Computed values

At the DFT (r2SCAN) level, the 197Au Mössbauer spectrum of Pd9Au2Sb (space group P4/mmm) shows an Au quadrupole splitting of 0.20 mm/s, a V$_{zz}$(Au) of 1.90 ×10²¹ V/m² and an EFG asymmetry (Au) of 0.00.
At the r²SCAN with HSE06 band edges level, a N antisite on the O site in Hf$_{2}$ON$_{2}$ (space group P1, No. 1) (site 1a at 0.24 0.78 0.74, in the growth that favours it most) (remark: further charges may be stable) shows a formation energy in the 0 charge state with the Fermi level at the valence band maximum of 1.41 eV and a formation energy in the -1 charge state with the Fermi level at the valence band maximum of 1.81 eV.
At the G0W0 and the Bethe-Salpeter equation, for the lowest exciton, which may be dark or indirect level, LaVO$_{4}$ (space group P2$_{1}$/c, No. 14) (on the r2SCAN structure) (remark: estimated for the indirect exciton, with the direct one at 4.00 eV) shows a computed optical energy gap of 3.90 eV. Experiment gives it a band gap of 3.4 eV (monoclinic monazite, powder, 300 K, diffuse reflectance).
At the DFT (r2SCAN) level, Y$_{2}$CoZnC (space group P4/mmm, No. 123) (remark: The state that began with all its spins parallel has lost its moments, and lies 50 meV per spin above this order in r2SCAN, which is far less than parallel spins do in the model. So its spins don't follow the model, and none of these values can be relied on) shows a Curie–Weiss temperature of -309 K.
At the DFT (r2SCAN) level, a neutral Ag vacancy in Sc$_{5}$Pd$_{4}$Ag (space group P4/mmm, No. 123) (Ag-rich) (remark: ends as Pd on Ag's site beside a vacancy of Pd) shows a formation energy of 1.0 eV.
According to DFT (r2SCAN), the 197Au Mössbauer effect in Ti$_{3}$Au$_{4}$Al (space group I4/mmm, No. 139) has an Au quadrupole splitting of 0.40 mm/s, a V$_{zz}$(Au) of 3.54 ×10²¹ V/m² and an EFG asymmetry (Au) of 0.58.
According to DFT (r2SCAN), the 6H-SiC (000$\bar{1}$)/ZrFe$_{2}$ interface has an interface energy of 0.66 J m-2.
At the r²SCAN with HSE06 band edges level, Nb substituting for Hf in HfAs$_{2}$O$_{7}$ (space group P2$_{1}$/c, No. 14) (remark: further charges may be stable) shows an E(+/-) - E$_{VBM}$ of 4.23 eV, an E$_{CBM}$ - E(+/-) of 2.02 eV, an E(-/3-) - E$_{VBM}$ of 4.47 eV and an E$_{CBM}$ - E(-/3-) of 1.77 eV.
According to DFT (r2SCAN), the 197Au Mössbauer effect in Y$_{2}$Au$_{2}$Sn (space group P4/mbm, No. 127) has an Au quadrupole splitting of -1.43 mm/s, a V$_{zz}$(Au) of -13.0 ×10²¹ V/m² and an EFG asymmetry (Au) of 0.45.
At the r²SCAN+rVV10 level, Sc2TeS2 (space group Immm) shows an average linear TEC at T = 100 K of 4.5 ×10⁻⁶ K⁻¹, an average linear TEC at T = 200 K of 7.7 ×10⁻⁶ K⁻¹, an average linear TEC at T = 300 K of 8.7 ×10⁻⁶ K⁻¹, an average linear TEC at T = 400 K of 9.1 ×10⁻⁶ K⁻¹, an average linear TEC at T = 500 K of 9.3 ×10⁻⁶ K⁻¹ and an average linear TEC at T = 700 K of 9.5 ×10⁻⁶ K⁻¹.
According to r²SCAN+rVV10 and r²SCAN, Sr$_{3}$GeO (space group Imma, No. 74) has a polaron effective mass m*$_{p}$ (electron) of 0.19 m_0 and a polaronic hole mass of 0.16 m_0.
According to DFT (r2SCAN), D03 Fe$_{3}$Al has a colour parameter a* of -2, a CIE 1976 b* coordinate of 7 and a chroma in the CIE L*a*b* colour space of 7.
According to DFT (r2SCAN), Zr6MnFe5 (space group Immm) has an average manganese spin moment with its induced spin polarisation included of 2.89 Bohr magnetons.
At the r²SCAN + spin-orbit coupling level, Nb$_{4}$FeBi$_{2}$ (space group I4/mcm, No. 140) shows an orbital magnetic moment of iron with spins along [110] of 0.065 Bohr magnetons.
At the DFT (r2SCAN) level, the 193Ir Mössbauer effect in K$_{2}$IrH$_{2}$F$_{8}$ (space group P2$_{1}$/c, No. 14) shows an Ir quadrupole splitting of -4.88 mm/s, a V$_{zz}$(Ir) of -31.6 ×10²¹ V/m² and an EFG asymmetry (Ir) of 0.07.
According to r²SCAN + spin-orbit coupling, holes in Li$_{2}$In$_{2}$SiS$_{6}$ (space group Cc, No. 9) has a peak τ-scaled power factor σS²/τ at 600 K of 21 ×10¹⁰ W/(m K² s) and a peak τ-scaled power factor σS²/τ at 900 K of 27 ×10¹⁰ W/(m K² s).
At the r²SCAN+rVV10 level, Cd (0001) on top of PbO (001) (litharge structure) shows an equilibrium interfacial distance d$_{0}$ of 3.45 Å.
According to r²SCAN+rVV10, a LiTaO$_{3}$ (11$\bar{2}$0)/CaCd$_{2}$Sb$_{2}$ (10$\bar{1}$1) stack has a work of separation (WoS) of 0.77 J m-2 and an interface dipole of -0.38 eV.
According to r²SCAN with HSE06 band edges, Mg substituting for In in hexagonal YInO$_{3}$ (space group P6$_{3}$cm, No. 185) (in the growth that favours it most) has a formation energy in the +1 charge state with the Fermi level at the valence band maximum of 0.83 eV and a formation energy in the 0 charge state with the Fermi level at the valence band maximum of 1.48 eV.
At the DFT (r2SCAN) level, Fr$_{3}$Hg$_{2}$F$_{9}$ (space group P$\bar{3}$m1, No. 164) shows a V$_{zz}$(Hg) of 7.20 ×10²¹ V/m², an EFG asymmetry (Hg) of 0.34, a magnitude of C$_{Q}$(Hg) of 67.4 MHz and a highest-frequency Hg NQR line of 34.3 MHz.
At the GW (G0W0 from HSE06) level, AgCuCdGeSe$_{4}$ (space group I$\bar{4}$, No. 82) shows a computed minimum direct band gap of 1.13 eV, a computed E$_{g}$^SOC of 1.08 eV and a computed E$_{g}$^dir (with SOC) of 1.08 eV.
At the DFT (r2SCAN) level, Sr$_{6}$Sn$_{2}$N (space group Fm$\bar{3}$m, No. 225) shows a magnetic moment of 0.0 μ_B/atom.
According to r²SCAN + spin-orbit coupling, mobile electrons in ZrAs$_{2}$ (space group Pnma, No. 62) (remark: The undoped crystal's own electrons and holes change the coefficient by 10 μV/K or more up to 10²¹ per cm³ at 300 K, up to 10²¹ at 600 K and up to 10²¹ at 900 K, and the second set's often at heavier doping and lower temperature too. Those values hang on the overlap, and on giving electrons and holes the same relaxation time. r2SCAN can close a real gap. HSE06 gives these bands no gap) has a Seebeck coefficient at 900 K and a carrier concentration of 1e+18 cm⁻³ of -11 uV/K.
At the DFT (r2SCAN) level, Mg$_{2}$Au$_{2}$Zn (space group P4/mbm, No. 127) shows a V$_{zz}$(Au) of 6.53 ×10²¹ V/m² and an EFG asymmetry (Au) of 0.32.
According to r²SCAN + spin-orbit coupling, NbCo$_{6}$Al$_{5}$ (space group Cmmm, No. 65) has a magneto-crystalline anisotropy energy density K$_{MCA}$ of 0.022 MJ/m³ and a magnetic anisotropy ΔE of 0.0033 meV per magnetic atom.
At the DFT (r2SCAN) level, Mg4AuZn (space group I422) shows a magnitude of C$_{Q}$(Au) of 133 MHz and a highest-frequency Au NQR line of 66.4 MHz.
At the HSE06 + spin-orbit coupling level, Sr$_{2}$BiGaO$_{6}$ (space group I4/m, No. 87) shows a Seebeck coefficient S$_{a}$ of the undoped material at 900 K of -826 uV/K and a thermoelectric power of the undoped crystal parallel to the c axis at 900 K of -704 uV/K.
According to r²SCAN+rVV10, the 197Au Mössbauer effect in La$_{2}$AuSb$_{4}$ (space group P$\bar{4}$m2, No. 115) has an Au quadrupole splitting of 0.67 mm/s, a V$_{zz}$(Au) of 6.29 ×10²¹ V/m² and an EFG asymmetry (Au) of 0.00.
At the r²SCAN with HSE06 band edges level, Ni substituting for In in BaIn$_{2}$O$_{4}$ (space group P2$_{1}$/m, No. 11) (site 2e at 0.84 0.25 0.89) shows an emission linewidth at 300 K for electron capture by the +1 charge state of 0.66 eV.
At the r²SCAN+rVV10 level, Pt3Sn(111) on LaOCl(001) (matlockite structure) shows an equilibrium interfacial distance d$_{0}$ of 2.98 Å.
At the HSE06 + spin-orbit coupling level, holes in ZnZrO$_{3}$ (space group R$\bar{3}$c, No. 167) shows a peak τ-scaled power factor σS²/τ at 300 K of 20 ×10¹⁰ W/(m K² s), a peak τ-scaled power factor σS²/τ at 600 K of 52 ×10¹⁰ W/(m K² s) and a peak τ-scaled power factor σS²/τ at 900 K of 70 ×10¹⁰ W/(m K² s).
According to DFT (r2SCAN), the 193Ir Mössbauer spectrum of Zr3IrPd (space group Cmcm) has an Ir quadrupole splitting of -1.18 mm/s, a V$_{zz}$(Ir) of -7.60 ×10²¹ V/m² and an EFG asymmetry (Ir) of 0.23.